Simulation summary

When H4FeO2Cl2 [C2/m, #12] is calculated with DFT (PBE), the a-axis length is 8.167 Å, the unit cell dimension b is 8.413 Å and the c lattice constant is 3.732 Å. When it is measured, a = 7.352, b = 8.561, c = 3.637 Å (298 K, X-ray powder diffraction, on the paper's own axes).
When zinc-blende Si0.5Ge0.5 is calculated with HSE06@PBE, the calculated energy band gap is 1.10 eV. Experiment gives Si0.5Ge0.5 (alloy, amorphous) an optical gap of 1.45 eV (film, hydrogenated a-Si,Ge:H, about 50 at.% Ge, glow discharge, Tauc plot).
We ran DFT (PBE) on neutral antisite Ge on the Si sublattice (Ge_Si) (site 1 of 2) in ordered Si0.75Ge0.25O2 [C2, #5] (24-atom supercell, referenced to the pure elements) and found that its energy of formation is 3.63 eV.
We ran HSE06@PBE on 3R-MoSe2 and found that its calculated energy band gap is 1.29 eV. Experiment gives MoSe2 (3-layer polytype, R3m) an optical gap of 1.4 eV (nanostructure, 2 layers, 4 K, photoluminescence).